According to PBE, La5Bi3 [P63/mcm] has a lattice parameter along the a axis of 9.733 angstrom and a unit-cell parameter c of 6.748 angstrom.
At the PBEsol level, HgCdSTe [R3m, no. 160] shows a lattice parameter along the a axis of 4.368 angstrom, a unit-cell parameter c of 21.46 angstrom, a density ρ of 6.642 g cm⁻³, a mean NN distance of 2.598 angstrom and a minimum nearest-neighbour distance of 2.505 angstrom.
At the PBEsol level, Zr3Ag [P4/mmm] (under -1% of biaxial strain in the (001) plane) shows a lattice parameter along the a axis of 4.301 angstrom and a unit-cell parameter c of 4.401 angstrom. In the lab, unstrained Zr3Ag (P4/mmm) shows a = 4.566, c = 3.986 Å (diffraction).
At the PBEsol level, GaLi2PTe [P4/mmm, no. 123] shows a lattice parameter along the a axis of 3.567 angstrom, a unit-cell parameter c of 7.684 angstrom, a density ρ of 4.112 g cm⁻³, a mean NN distance of 2.545 angstrom and a minimum nearest-neighbour distance of 2.439 angstrom.
At the r2SCAN level, the Ta-Ag-Cu compound Ta2AgCu3 [P3m1, no. 156] shows a lattice parameter along the a axis of 2.782 angstrom and a unit-cell parameter c of 13.48 angstrom.
At the r2SCAN+D3(BJ) level, TaMoS2Se2 [P-6m2] shows a lattice parameter along the a axis of 3.312 angstrom and a unit-cell parameter c of 12.58 angstrom.
At the PBE level, Co2Ni3Cu2 [R3m] shows a lattice parameter along the a axis of 2.501 angstrom, a unit-cell parameter c of 43.33 angstrom, a density ρ of 8.938 g cm⁻³, a mean NN distance of 2.488 angstrom and a minimum nearest-neighbour distance of 2.476 angstrom.
At the PBE level, a Cl_{O} center (4-fold site) in M'-TaYO4 (1 out of 16) shows a lattice parameter along the a axis of 5.138 angstrom, a cell parameter along the b axis of 6.014 angstrom, a unit-cell parameter c of 5.380 angstrom, a d_avg (doped site to nearest atom) of 2.569 angstrom and a volume change per atom of 9.583 %.
At the PBEsol level, ordered InP0.5As0.5 [P-4m2, no. 115] shows a lattice parameter along the a axis of 4.223 angstrom and a unit-cell parameter c of 5.969 angstrom.
According to r2SCAN, a Cl_{S} center (site 2 of 3) in Sn2Zr2S5Se3 [Cm, no. 8] (1 out of 10) has a lattice parameter along the a axis of 13.16 angstrom, a cell parameter along the b axis of 7.596 angstrom, a unit-cell parameter c of 7.424 angstrom, a mean dopant–neighbour distance over the 3 closest atoms of 2.801 angstrom and a volume change per atom of 1.594 %.
At the r2SCAN level, a Sb_{Sn} center in ordered Sn0.1Si0.9 [R3m, no. 160] (1 out of 4) shows a lattice parameter along the a axis of 3.925 angstrom, a unit-cell parameter c of 48.09 angstrom, a mean dopant–neighbour distance over the 4 closest atoms of 2.561 angstrom and a volume change per atom of -0.372 %.
At the PBEsol level, a B_{C} center in sodium palladium carbide Na2PdC2 [P-3m1, no. 164] (-1.2% biaxial strain in the (0001) plane (indexed on the ordered cell), 8.33% B doping) shows a lattice parameter along the a axis of 4.405 angstrom, a unit-cell parameter c of 5.258 angstrom, a d_avg (doped site to nearest atom) of 1.399 angstrom and a volume change per atom of 0.616 %.
According to PBE, Ti substituting for Zr in CdZrCSe [P3m1] (1 in 9) has a lattice parameter along the a axis of 4.024 angstrom, a unit-cell parameter c of 6.596 angstrom, a d_avg (doped site to nearest atom) of 1.812 angstrom and a volume change per atom of -0.806 %.
According to PBE, a S_{N} center (site 3 of 8) in zirconium titanium niobium nitride Zr3Ti4NbN8 [Pm, no. 6] (12.5% S-doped) has a lattice parameter along the a axis of 5.512 angstrom, a cell parameter along the b axis of 3.167 angstrom, a unit-cell parameter c of 10.71 angstrom, a mean dopant–neighbour distance over the 6 closest atoms of 2.503 angstrom and a volume change per atom of 6.978 %.
According to PBE, an Al_{Ge} center in ordered TiSi0.5Ge0.5 [Pmmm, no. 47] (biaxially strained by -1.2% in the ordered crystal's own (100) plane, 1 out of 8) has a lattice parameter along the a axis of 3.722 angstrom, a cell parameter along the b axis of 3.745 angstrom, a unit-cell parameter c of 4.393 angstrom, a mean dopant–neighbour distance over the 12 closest atoms of 2.766 angstrom and a volume change per atom of 0.357 %.
At the r2SCAN level, a Sb_{Ge} center (5-fold site) in lanthanum rhodium germanide LaRhGe3 [I4mm, no. 107] (16.7% Sb-doped) shows a lattice parameter along the a axis of 4.525 angstrom, a unit-cell parameter c of 10.18 angstrom, a d_avg (doped site to nearest atom) of 2.554 angstrom and a volume change per atom of 5.093 %.
According to PBEsol, the Nb-W-Co compound NbWCo4 [F-43m, no. 216] has a lattice parameter along the a axis of 6.600 angstrom.
At the PBEsol level, a Sb_{Ge} center in spinel Ni2GeO4 (1 out of 4) shows a lattice parameter along the a axis of 8.293 angstrom, a mean dopant–neighbour distance over the 4 closest atoms of 2.007 angstrom and a volume change per atom of 3.466 %.
According to PBEsol, the aluminum niobium oxide AlNbO4 [P21, no. 4] has a lattice parameter along the a axis of 4.890 angstrom, a cell parameter along the b axis of 4.722 angstrom, a unit-cell parameter c of 5.119 angstrom, a density ρ of 5.208 g cm⁻³, a mean NN distance of 1.902 angstrom and an angle β between the conventional lattice vectors a and c of 97.28 °.
According to r2SCAN, ordered CdSe0.5Te0.5 [R3m, no. 160] has a lattice parameter along the a axis of 4.490 angstrom and a unit-cell parameter c of 21.99 angstrom.
At the PBE level, VTl2CS [P-6m2, no. 187] shows a lattice parameter along the a axis of 3.526 angstrom and a unit-cell parameter c of 9.499 angstrom.
According to r2SCAN, a Ga_{Ge} center (next to 2 Ge and 2 Si) in CGe4Si7 [Cm, no. 8] (25% Ga-doped) has a lattice parameter along the a axis of 14.14 angstrom, a cell parameter along the b axis of 3.687 angstrom, a unit-cell parameter c of 9.119 angstrom, a mean dopant–neighbour distance over the 4 closest atoms of 2.387 angstrom and a volume change per atom of -0.372 %.
At the r2SCAN+D3(BJ) level, ordered MoSe1.5Te0.5 [P3m1, no. 156] shows a lattice parameter along the a axis of 3.358 angstrom and a unit-cell parameter c of 13.27 angstrom.
At the PBE level, the Fe-Co-Ni compound Fe3Co2Ni [P4/mmm, no. 123] shows a lattice parameter along the a axis of 2.866 angstrom, a unit-cell parameter c of 8.406 angstrom, a density ρ of 8.276 g cm⁻³, a mean NN distance of 2.457 angstrom and a minimum nearest-neighbour distance of 2.451 angstrom.
According to r2SCAN, a Br_{S} center (next to 1 Cd and 3 Zn) in ordered Cd0.5Zn0.5S [P3m1, no. 156] (1 out of 18) has a lattice parameter along the a axis of 4.012 angstrom, a unit-cell parameter c of 6.624 angstrom, a mean dopant–neighbour distance over the 4 closest atoms of 2.795 angstrom and a volume change per atom of 3.096 %.
At the PBE level, P substituting for Se in Ge3SSeTe [Cm] (1 in 4) shows a lattice parameter along the a axis of 7.346 angstrom, a cell parameter along the b axis of 3.933 angstrom, a unit-cell parameter c of 9.764 angstrom, a mean dopant–neighbour distance over the 3 closest atoms of 2.520 angstrom and a volume change per atom of -3.118 %.
At the PBEsol level, a S_{Cl} center in Mg2PCl [P-6m2, no. 187] (1 out of 8) shows a lattice parameter along the a axis of 4.459 angstrom, a unit-cell parameter c of 5.212 angstrom, a mean dopant–neighbour distance over the 5 closest atoms of 2.475 angstrom and a volume change per atom of -0.012 %.
At the PBEsol level, a C_{N} center (site 2 of 6) in gallium aluminum nitride GaAl2N3 [P3m1, no. 156] (4.17% C-doped) shows a lattice parameter along the a axis of 3.139 angstrom, a unit-cell parameter c of 15.26 angstrom, a mean dopant–neighbour distance over the 4 closest atoms of 1.955 angstrom and a volume change per atom of 0.775 %.
According to PBEsol, the Co-Al compound CoAl3 [R-3m, no. 166] has a lattice parameter along the a axis of 2.804 angstrom, a unit-cell parameter c of 24.65 angstrom, a density ρ of 4.151 g cm⁻³, a mean NN distance of 2.517 angstrom and a minimum nearest-neighbour distance of 2.422 angstrom.
At the PBEsol level, NiAs2O4 [P42/mbc] shows a lattice parameter along the a axis of 8.156 angstrom and a unit-cell parameter c of 5.660 angstrom. In the lab, it shows a = 8.24, c = 5.63 Å (PbPb2O4 type).
At the r2SCAN level, a N_{O} center (site 6 of 7) in ordered W0.75Mo0.25O3 [Cm, no. 8] (8.33% N-doped) (remark: doubtful: the cells may differ in a second way, such as a distortion that only some of them made, so their differences needn't come from the stated change) shows a lattice parameter along the a axis of 10.71 angstrom, a cell parameter along the b axis of 10.71 angstrom, a d_avg (doped site to nearest atom) of 1.831 angstrom and a volume change per atom of -0.632 %.
At the PBE level, the magnesium nickel fluoride MgNiF4 [Cmmm, no. 65] shows a lattice parameter along the a axis of 6.621 angstrom, a cell parameter along the b axis of 6.672 angstrom and a unit-cell parameter c of 3.102 angstrom.